- C4H13N3NiO6V2 (#2): HSE06 calculated VBM–CBM gap 2.98 eV
- La(H2PO2)3·H2O (P-1): r2SCAN + spin-orbit coupling spin-splitting energy ΔE (VB) 0.00 meV, VB spin-splitting coefficient α 0.00 eV Å, energy separation of the spin-split conduction bands 0.00 meV, spin-splitting strength α in the conduction band 0.00 eV Å
- rubidium bismuth chromium oxide RbBiCr2O8 (#52): r2SCAN volume per atom 15.6 Å^3/atom; vs lab value: volume = 15.76 Å³/atom (293 K, diffraction)
- NbV5Ga2 (Pbam): r2SCAN mean net atomic charge of Nb from Bader analysis 0.10 e, mean net atomic charge of V from Bader analysis 0.39 e, mean net atomic charge of Ga from Bader analysis -1.02 e